DFT results

NaGaSi2N4 (Pc); r²SCAN; volume: 10.7 Å³/atom
ZnAlSbTe (Pmc21); r2SCAN+rVV10; net moment: 0.00 μB/atom
KNa2VO4 (I-42m); HSE06; calculated band gap: 5.55 eV
KNi2P2 (I4/mmm); PBE; volume: 19.0 Å³/atom
BaThBr6 (C2/c); r2SCAN+rVV10; net moment: 0.00 μB/atom
calcium hexafluorozirconate (CaZrF6) (Ia-3); r2SCAN0; calculated band gap: 10.51 eV
SrCuGe (P63/mmc); r²SCAN; bulk modulus: 59 GPa
Bi2GeTe4 (R-3m); r2SCAN+D4; calculated band gap: 0.86 eV; vs observed: optical gap = 0.23 eV (298 K)
BaCoF4 (Cmc21); PBE; volume: 15.5 Å³/atom; vs observed: volume = 15.11 Å³/atom (296 K, diffraction)
Na2Pd2Sn (R-3m); r²SCAN; density: 6.15 g/cm³; energy above competing phases: 49 meV/atom; cohesive energy: 3.06 eV/atom; states at Fermi level: 0.43 per eV per atom
YCuMgSe2S (Cmcm); HSE06; volume: 19.5 Å³/atom
potassium dodecahydro-closo-dodecaborate (K2B12H12) (Fm-3); r²SCAN; density: 1.24 g/cm³; energy above competing phases: -101 meV/atom; cohesive energy: 4.41 eV/atom
Li4HgAs2 (Pmma); r²SCAN; density: 5.16 g/cm³; energy above competing phases: 28 meV/atom; cohesive energy: 2.39 eV/atom; states at Fermi level: 0.03 per eV per atom
Ta2VIr3 (P63/mmc); r²SCAN; density: 17.69 g/cm³; energy above competing phases: 97 meV/atom; cohesive energy: 7.55 eV/atom; states at Fermi level: 0.88 per eV per atom
CaPd2AuGe (P4/nmm); r²SCAN; bulk modulus: 104 GPa
CsTi2Cl7 (P2/c); r²SCAN; calculated least direct gap: 0.90 eV